Calculated properties

DFT-LDA run on Sr2HgI4 [R-3m], on the lattice of Ca2HgI4 finished: lowest optical phonon at the zone centre (negative if imaginary) = 27.93 cm⁻¹
HSE run on MgZrN₂ [R-3m], under 15 GPa pressure finished: computed smallest direct gap = 3.004 eV
PET-OMat-S (machine-learned potential) run on Ba₆Sn₂PbGe₃ [C2] finished: volume = 38.0 Å³/atom
r²SCAN run on Sn₂CuIn [P4/mmm], keeping the Ag₂CuIn lattice finished: density of states within about 0.2 eV of the Fermi level = 0.351 states/eV per atom, Drude plasma energy (mean over directions) = 11.14 eV, Drude plasma energy (in the basal plane) = 11.32 eV, Drude plasma energy (along c) = 10.77 eV, resistivity times mean free path, ρλ (mean over directions) = 6.196 10⁻¹⁶ Ω m², resistivity times mean free path, ρλ (in the basal plane) = 6.008 10⁻¹⁶ Ω m²
r²SCAN run on Ba2ScSbO6 [Fm-3m], +0.75% biaxial strain in the (001) plane (remark: without LO-TO splitting) finished: highest zone-center phonon = 738 cm-1
DFT-LDA run on Mg₃La₃Cu₂AuZn₃ [Imm2] (remark: doubtful: it includes the strain energy of another functional's geometry) finished: energy of mixing from MgLaCuZn and MgLaAuZn in the F-43m structure = 2.421 meV/atom
GGA-PBEsol run on YAgNiB2C [I-4m2] finished: density of states within about 0.2 eV of the Fermi level = 0.486 states/eV per atom, shear modulus (Hill average) = 66.08 GPa, Young's modulus (Hill average) = 175.6 GPa, elastic constant C11 = 245.6 GPa, elastic constant C12 = 154.8 GPa, elastic constant C13 = 105.3 GPa
r²SCAN run on GaAl3As3Sb [P3m1], -2.4% biaxial strain in the (0001) plane finished: energy relative to the unstrained cell = 14.47 meV/atom, mean in-plane stress, positive in tension = -4.105 GPa
r²SCAN run on MgIn₂O₄ [Imma] finished: volume = 12.5 Å³/atom
optB88-vdW run on LaAu₅ [P4/mmm] finished: formation energy = -0.38 eV/atom
r²SCAN run on Cs2NaGaBr6 [Fm-3m] finished: formation energy = -1.68 eV/atom
SCAN+rVV10 run on Pb₂CdSnSe₄ [R3m] finished: hole mass (harmonic mean over directions) = 0.246 m_e
GGA-PBEsol run on Cs₂Ga₂BiAsO [Cm] finished: volume = 28.7 Å³/atom
PET-OMAD-S+D3(BJ) (machine-learned potential) run on Cu₂ZrSe₃ [C2/m] finished: bulk modulus = 62 GPa
MS-B86bl run on Sc2GaAl [Fm-3m] finished: formation energy = -0.50 eV/atom
DFT-LDA run on rock-salt CsF [Fm-3m], +1.6% uniaxial strain along [001], other dimensions held (remark: doubtful) finished: hole mass (harmonic mean over directions) = 1.901 m_e
PET-OMAD-S (machine-learned potential) run on La4N2Te3 [C2/c] finished: lowest optical phonon at the zone centre (negative if imaginary) = 45.80 cm⁻¹
r²SCAN run on MgCd₃SeS₃ [Amm2] finished: volume = 25.5 Å³/atom
OFR2 run on Ca4Co2NiPtN4 [Fmmm] finished: formation energy = -0.77 eV/atom
DFT-LDA run on Sr₂Cd₂SiGe [P4mm] finished: density of states within about 0.2 eV of the Fermi level = 0.220 states/eV per atom, Drude plasma energy (along c) = 0.836 eV
GGA-PBEsol run on Sc₉Hf₂Zr [Immm], under uniaxial strain of -2.25% in the [010] direction finished: density of states within about 0.4 eV of the Fermi level = 1.466 states/eV per atom, energy relative to the unstrained cell = 1.494 meV/atom, uniaxial stress, positive in tension = -1.238 GPa
revTPSS run on Ta₃NbPd₈ [C2/m] (remark: doubtful: it includes the strain energy of another functional's geometry) finished: formation energy = -0.46 eV/atom
GGA-PBEsol run on LiInMn₂Sn₂ [Imma] finished: shear modulus (Hill average) = 23.22 GPa, Young's modulus (Hill average) = 58.89 GPa, highest zone-centre vibration of the computed cell = 319.9 cm⁻¹, largest spin moment on one atom = 2.691 μB, Poisson's ratio (Hill average) = 0.268, longitudinal speed of sound in a polycrystal = 3.258 km/s
GGA-PBEsol run on Mo5W [C2/m], on the lattice of Mn5W finished: density of states within about 0.2 eV of the Fermi level = 0.597 states/eV per atom
GGA-PBEsol run on orthorhombic Bi₂SiO₅ [Cmc2₁], under uniaxial strain of -3% in the [100] direction finished: static dielectric constant = 31.7 [lab value: unstrained Bi2SiO5 (orthorhombic, Cmc21): static permittivity 30]
GGA-PBEsol run on InGa₆As₅Sb₂ [Imm2] finished: volume = 25.0 Å³/atom
HSE run on tetragonal YOF, shear strain of +1.5% between the [110] and [001] directions finished: computed band gap = 6.63 eV [lab value: unstrained YOF (R-3m): band gap 7.2 eV (powder)]
GGA-PBEsol run on Pb₂SnS₂Se [I4/mmm] finished: formation energy = -0.51 eV/atom
PET-OMat-S (machine-learned potential) run on Y₄Rh₄Pb₃Si [I4mm] finished: bulk modulus = 75 GPa
PET-OMat-S (machine-learned potential) run on LaIn₂HgSi [I4mm] (remark: without LO-TO splitting) finished: highest zone-center phonon = 260 cm-1
r²SCAN run on SnSi₅ [C2/m] finished: lowest optical phonon at the zone centre (negative if imaginary) = 64.91 cm⁻¹
PBEsol+D3 run on SrZn₂As₂ [I4/mmm] finished: density of states within about 0.2 eV of the Fermi level = 0.021 states/eV per atom